Calculated properties

[r²SCAN+rVV10] Bi2ClSe (R-3m): formation energy per atom = -0.58 eV per atom
[r²SCAN+U] Ti3WO9 (C2): mass density = 5.56 g/cm^3, E_hull (compound itself excluded from the hull) = 38 meV/atom
[PBEsol ΔSCF, scaled to measurement] BK2N2O4Y3 (R-3m): estimated energy of the first Ce³⁺ 4f–5d absorption band = 2.47 eV
[r2SCAN] C6Pb5Zr8 (R3m): mass density = 8.73 g/cm^3, E_hull (compound itself excluded from the hull) = 15 meV/atom, cohesive energy per atom = 6.30 eV per atom, DOS at the Fermi level = 0.30 per eV per atom
[r2SCAN] As2O7Pb2 (C2/m): mass density = 6.18 g/cm^3, E_hull (compound itself excluded from the hull) = 41 meV/atom, cohesive energy per atom = 4.23 eV per atom [observed: As2O7Pb2 (phase not stated): density 6.85 g/cm³ (288 K)]
[r2SCAN] AuN4ScW2 (R-3m): formation energy per atom = -0.80 eV per atom
[r2SCAN] As4Cu6Hg3S12 (01-12) surface (R3): E_surf = 0.35 J/m2
[r2SCAN] BaCuH (P63/mmc): average volume per atom = 22.5 Å3/atom
[r2SCAN] PRu (111) surface (P213) (remark: on the Ru side of (111), next to Ru): dissociation barrier of adsorbed H2 (r2SCAN) = 0.10 eV, EFS(H2 dissociation, adjacent fragments, r²SCAN) = -0.71 eV, r²SCAN transition state energy for dissociative chemisorption of H2 = -0.52 eV
[r2SCAN] Ta3Be2B4 (C2/m): formation energy per atom = -0.74 eV per atom
[PBE0] gamma-Ca2O4Si (Pnma): calculated Eg = 6.67 eV
[r2SCAN] Bi3Ga5O12 (Ia-3d): formation energy per atom = -1.78 eV per atom